Simulation summary

LaCoNiAs2 [P4/nmm] by MACE-MPA-0 (machine-learned potential) => C44 47.24 GPa, isotropic Poisson ratio (VRH) 0.328, longitudinal wave speed cL in a polycrystal 4.726 km s⁻¹, polycrystalline transverse sound velocity 2.392 km s⁻¹, Debye temperature ΘD from the average sound velocity 311.0 K
CaGeS2 [Fd-3m] by vdW-DF3-opt2 => C44 28.82 GPa, isotropic Poisson ratio (VRH) 0.235, longitudinal wave speed cL in a polycrystal 5.917 km s⁻¹, polycrystalline transverse sound velocity 3.483 km s⁻¹, Debye temperature ΘD from the average sound velocity 413.1 K
AgAuSn [F-43m] by LDA => C44 13.56 GPa, isotropic Poisson ratio (VRH) 0.454, longitudinal wave speed cL in a polycrystal 3.252 km s⁻¹, polycrystalline transverse sound velocity 0.947 km s⁻¹, Debye temperature ΘD from the average sound velocity 115.9 K
YAu2Ga2 [P4/nmm] by SevenNet-0 (machine-learned potential) => C44 9.92 GPa, isotropic Poisson ratio (VRH) 0.464
BaAt2 [P-3m1] by PET-MAD-S 1.6+D3(BJ) (machine-learned potential) => C44 5.38 GPa, isotropic Poisson ratio (VRH) 0.329
Ba2Cu2PAs [P-6m2] by PET-MAD-S 1.6 (machine-learned potential) => C44 35.37 GPa, isotropic Poisson ratio (VRH) 0.239, longitudinal wave speed cL in a polycrystal 4.259 km s⁻¹, polycrystalline transverse sound velocity 2.495 km s⁻¹, Debye temperature ΘD from the average sound velocity 284.7 K
Fe4Cd3Ge [P4/mmm] by PET-OMat-S (machine-learned potential) => C44 57.63 GPa, isotropic Poisson ratio (VRH) 0.299, longitudinal wave speed cL in a polycrystal 3.758 km s⁻¹, polycrystalline transverse sound velocity 2.013 km s⁻¹, Debye temperature ΘD from the average sound velocity 270.0 K
Ag3LaZr2 [P4/mmm] by SevenNet-l3i5 (machine-learned potential) => C44 30.42 GPa, isotropic Poisson ratio (VRH) 0.418
sodium zinc fluoride [R3c] by PET-MAD-S 1.6 (machine-learned potential) => C44 33.87 GPa, isotropic Poisson ratio (VRH) 0.329, longitudinal wave speed cL in a polycrystal 5.455 km s⁻¹, polycrystalline transverse sound velocity 2.756 km s⁻¹, Debye temperature ΘD from the average sound velocity 402.7 K
CrCuAl [I4mm] by MACE-MPA-0 (machine-learned potential) (remark: not the ground state; doubtful: it relaxed to a cell whose proportions differ from the given one's by over 8%) => C44 101.7 GPa, isotropic Poisson ratio (VRH) 0.324, longitudinal wave speed cL in a polycrystal 5.016 km s⁻¹, polycrystalline transverse sound velocity 2.557 km s⁻¹, Debye temperature ΘD from the average sound velocity 364.6 K
As4Te2S [R-3m] by r2SCAN+D3(BJ) => C44 22.70 GPa, isotropic Poisson ratio (VRH) 0.228
SrNi2P2 [I4/mmm] by SevenNet-l3i5 (machine-learned potential) => C44 23.28 GPa, isotropic Poisson ratio (VRH) 0.321, longitudinal wave speed cL in a polycrystal 4.187 km s⁻¹, polycrystalline transverse sound velocity 2.150 km s⁻¹, Debye temperature ΘD from the average sound velocity 279.5 K [observed: SrNi2P2 (Immm): Debye temperature = 348 K (calorimetric, specific heat)]
CdAu2Ga [P63/mmc] by SevenNet-l3i5 (machine-learned potential) => C44 10.73 GPa, isotropic Poisson ratio (VRH) 0.438, longitudinal wave speed cL in a polycrystal 2.884 km s⁻¹, polycrystalline transverse sound velocity 0.956 km s⁻¹, Debye temperature ΘD from the average sound velocity 120.0 K
Mg4CuGa [I422] by PET-OMAD-S (machine-learned potential) => C44 28.38 GPa, isotropic Poisson ratio (VRH) 0.315, longitudinal wave speed cL in a polycrystal 4.876 km s⁻¹, polycrystalline transverse sound velocity 2.535 km s⁻¹, Debye temperature ΘD from the average sound velocity 318.1 K
CoIrNiSi6 [P3m1] by MACE-MPA-0 (machine-learned potential) => C44 47.03 GPa, isotropic Poisson ratio (VRH) 0.383, longitudinal wave speed cL in a polycrystal 6.089 km s⁻¹, polycrystalline transverse sound velocity 2.654 km s⁻¹, Debye temperature ΘD from the average sound velocity 370.3 K
CuAl3As2Te2 [P-4m2] by PET-OMat-S (machine-learned potential) => C44 39.91 GPa, isotropic Poisson ratio (VRH) 0.276, longitudinal wave speed cL in a polycrystal 4.731 km s⁻¹, polycrystalline transverse sound velocity 2.634 km s⁻¹, Debye temperature ΘD from the average sound velocity 296.0 K
Cs2YScSe4 [P-3m1], on the lattice of Cs2YScS4 by SevenNet-l3i5 (machine-learned potential) => C44 32.02 GPa, isotropic Poisson ratio (VRH) 0.332, longitudinal wave speed cL in a polycrystal 4.162 km s⁻¹, polycrystalline transverse sound velocity 2.088 km s⁻¹, Debye temperature ΘD from the average sound velocity 230.2 K
In5N2PAs2 [R3m] by PET-MAD-S 1.6 (machine-learned potential) => C44 27.57 GPa, isotropic Poisson ratio (VRH) 0.319, calculated Vickers hardness (empirical relation) 4.795 GPa, longitudinal wave speed cL in a polycrystal 4.518 km s⁻¹, polycrystalline transverse sound velocity 2.330 km s⁻¹, Debye temperature ΘD from the average sound velocity 276.2 K
hexagonal zinc telluride [P63mc] by PET-OMat-S+D3(BJ) (machine-learned potential) => C44 16.63 GPa, isotropic Poisson ratio (VRH) 0.318, longitudinal wave speed cL in a polycrystal 3.676 km s⁻¹, polycrystalline transverse sound velocity 1.898 km s⁻¹, Debye temperature ΘD from the average sound velocity 207.8 K [observed: ZnTe (F-43m): Poisson's ratio = 0.31, longitudinal speed of sound = 3.8 km/s (298 K); ZnTe (zinc blende, F-43m): Debye temperature = 215 K (effective value from Lamb-Mössbauer factor, 67Zn Mössbauer recoil-free fraction)]
La2CdZnP2O2 [P-4m2], lattice fixed to that of La2CdZnAs2O2 by MACE-MPA-0 (machine-learned potential) => C44 21.43 GPa, isotropic Poisson ratio (VRH) 0.292, longitudinal wave speed cL in a polycrystal 4.139 km s⁻¹, polycrystalline transverse sound velocity 2.243 km s⁻¹, Debye temperature ΘD from the average sound velocity 275.9 K
Ni6AlGaSi4 [P6/mmm] by PET-OMat-S (machine-learned potential) => C44 79.22 GPa, isotropic Poisson ratio (VRH) 0.259, longitudinal wave speed cL in a polycrystal 6.856 km s⁻¹, polycrystalline transverse sound velocity 3.910 km s⁻¹, Debye temperature ΘD from the average sound velocity 547.7 K
ZrAg5 [P4/mmm] by EAM (force field) => C44 51.74 GPa, isotropic Poisson ratio (VRH) 0.381, longitudinal wave speed cL in a polycrystal 3.729 km s⁻¹, polycrystalline transverse sound velocity 1.636 km s⁻¹, Debye temperature ΘD from the average sound velocity 209.1 K
NaCdSi [P4/nmm] by MACE-MPA-0 (machine-learned potential) => C44 15.57 GPa, isotropic Poisson ratio (VRH) 0.309, longitudinal wave speed cL in a polycrystal 3.711 km s⁻¹, polycrystalline transverse sound velocity 1.951 km s⁻¹, Debye temperature ΘD from the average sound velocity 224.6 K
Cu2HgSnSe4 [I-4] by PBEsol+D3(BJ) => C44 24.79 GPa, isotropic Poisson ratio (VRH) 0.386, longitudinal wave speed cL in a polycrystal 3.667 km s⁻¹, polycrystalline transverse sound velocity 1.580 km s⁻¹, Debye temperature ΘD from the average sound velocity 184.1 K
Pt8Cu [I4/mmm] by EAM (force field) => C44 91.53 GPa, isotropic Poisson ratio (VRH) 0.381, longitudinal wave speed cL in a polycrystal 4.276 km s⁻¹, polycrystalline transverse sound velocity 1.875 km s⁻¹, Debye temperature ΘD from the average sound velocity 258.2 K
MgZrHg [P4/nmm] by PET-MAD-S 1.6 (machine-learned potential) (remark: doubtful: it relaxed to a cell whose proportions differ from the given one's by over 8%) => C44 56.56 GPa, isotropic Poisson ratio (VRH) 0.347, longitudinal wave speed cL in a polycrystal 3.487 km s⁻¹, polycrystalline transverse sound velocity 1.688 km s⁻¹, Debye temperature ΘD from the average sound velocity 203.3 K
Ag2LiSbSe4 [I-42m] by PBEsol => C44 16.08 GPa, isotropic Poisson ratio (VRH) 0.382, longitudinal wave speed cL in a polycrystal 3.158 km s⁻¹, polycrystalline transverse sound velocity 1.380 km s⁻¹, Debye temperature ΘD from the average sound velocity 155.9 K
HgCd4S5 [I-4] by PET-OMat-S+D3(BJ) (machine-learned potential) => C44 24.61 GPa, isotropic Poisson ratio (VRH) 0.370, longitudinal wave speed cL in a polycrystal 3.870 km s⁻¹, polycrystalline transverse sound velocity 1.758 km s⁻¹, Debye temperature ΘD from the average sound velocity 200.8 K
Ge6SnSSe6 [R3m] by PBEsol (remark: doubtful: it relaxed to a cell whose proportions differ from the given one's by over 8%) => C44 36.12 GPa, isotropic Poisson ratio (VRH) 0.247, longitudinal wave speed cL in a polycrystal 3.931 km s⁻¹, polycrystalline transverse sound velocity 2.279 km s⁻¹, Debye temperature ΘD from the average sound velocity 268.3 K
tungsten oxytetrachloride [I4] by rev-vdW-DF2 => C44 10.46 GPa, isotropic Poisson ratio (VRH) 0.224
LaCo6As2 [P4/mmm] by PET-OMat-S (machine-learned potential) => C44 68.84 GPa, isotropic Poisson ratio (VRH) 0.322, longitudinal wave speed cL in a polycrystal 4.725 km s⁻¹, polycrystalline transverse sound velocity 2.422 km s⁻¹, Debye temperature ΘD from the average sound velocity 330.1 K
Y3Au2Al7 [R-3m] by PET-MAD-S 1.6 (machine-learned potential) => C44 53.31 GPa, isotropic Poisson ratio (VRH) 0.258, longitudinal wave speed cL in a polycrystal 4.989 km s⁻¹, polycrystalline transverse sound velocity 2.849 km s⁻¹, Debye temperature ΘD from the average sound velocity 351.4 K